DFT-PBEsol run on anti-Ruddlesden–Popper Ba4As2O (space group I4/mmm) finished: K0 = 43 GPa
PET-OMAD-S (machine-learned potential) run on K2NiF4-type Sr2HfO4, under 4 GPa pressure finished: K0 = 147 GPa
revPBE run on Ti (space group Fm-3m) finished: K0 = 103 GPa [observed: Ti (P63/mmc): bulk modulus 108 GPa (polycrystal, annealed, commercial purity)]
RPBE run on GaP, lattice fixed to that of InP finished: K0 = 17 GPa [observed: unstrained GaP (zinc blende, F-43m): bulk modulus 87.5 GPa (single crystal, single-crystal XRD in diamond anvil cell)]
DFT (LDA) run on Sc2GaAl3N6 (space group P3m1) finished: K0 = 251 GPa
MACE-MPA-0 (machine-learned potential) run on YSc2Ga2N5 (space group R-3m) finished: K0 = 182 GPa
SevenNet-l3i5 (machine-learned potential) run on HfPtNi2Si4 (space group Pm) (remark: doubtful: it relaxed to a cell whose proportions differ from the given one's by over 8%) finished: K0 = 155 GPa
PET-OMat-S (machine-learned potential) run on Ni4GeSi3 (space group Cmc21) (remark: doubtful: it relaxed to a cell whose proportions differ from the given one's by over 8%) finished: K0 = 155 GPa
PET-OMAD-S (machine-learned potential) run on ordered Ge1.5Si1.5N4 (space group Cc) finished: K0 = 195 GPa
DFT (r2SCAN) run on seifertite (SiO2) (space group Pbcn) finished: K0 = 330 GPa [observed: SiO2 (rutile type, P42/mnm): bulk modulus 306 GPa (single crystal, Brillouin scattering)]
MACE-MPA-0 (machine-learned potential) run on NiMn2SnO6 (space group R3) (remark: not the ground state) finished: K0 = 175 GPa
PET-OMAD-S (machine-learned potential) run on Ti3CN2 (space group P-3m1) finished: K0 = 264 GPa
DFT-PBEsol run on ordered In0.5Ga0.5P (space group P3m1) finished: K0 = 73 GPa
PET-MAD-S 1.6+D3(BJ) (machine-learned potential) run on BeHg3Zn2Te6 (space group Cm) finished: K0 = 46 GPa
DFT-PBEsol run on PbZrO3 (space group P4mm), lattice fixed to that of PbTiO3 finished: K0 = 218 GPa [observed: unstrained PbZrO3 (orthorhombic perovskite, Pbam): bulk modulus 154 GPa]
PET-OMat-S (machine-learned potential) run on ordered FeSn0.25Si0.75 (space group R3) finished: K0 = 151 GPa
DFT-PBEsol run on Rh (space group Fm-3m) finished: K0 = 297 GPa [observed: bulk modulus 276 GPa (fcc, 298 K, annealed)]
DFT (LDA) run on MgO finished: K0 = 173 GPa [observed: bulk modulus 163 GPa (periclase)]
vdW-DF-cx run on L21 AuAgZn2 finished: K0 = 126 GPa
GFN1-xTB (tight binding) run on Ga3P2As (space group Imm2) finished: K0 = 65 GPa
SevenNet-0 (machine-learned potential) run on Sc3GaH12 (space group R-3m) finished: K0 = 19 GPa
MACE-MPA-0 (machine-learned potential) run on CdZnSe2 (space group I-42d) finished: K0 = 47 GPa
EAM (force field) run on L12 Ag3Au (space group Pm-3m) finished: K0 = 113 GPa
DFT (LDA) run on RuNiGa2 (space group P4/mmm) finished: K0 = 217 GPa
DFT-PBE run on K2Ca2AsSb (space group P4mm) finished: K0 = 20 GPa
DFT-PBE run on NbMo3C2N2 (space group P3m1) finished: K0 = 330 GPa
DFT-PBE run on MgSiAs2 (space group Pna21) finished: K0 = 58 GPa
DFT-PBEsol run on InAl2AsP2 (space group Cm) finished: K0 = 75 GPa
DFT (r2SCAN) run on half-Heusler YPtSb finished: K0 = 108 GPa
PET-MAD-S 1.6 (machine-learned potential) run on Nb4AsP3 (space group Cm) finished: K0 = 166 GPa
PW91 run on In2AlPSb2 (space group P3m1) finished: K0 = 46 GPa
SevenNet-l3i5 (machine-learned potential) run on TaWAl10 (space group P312) finished: K0 = 126 GPa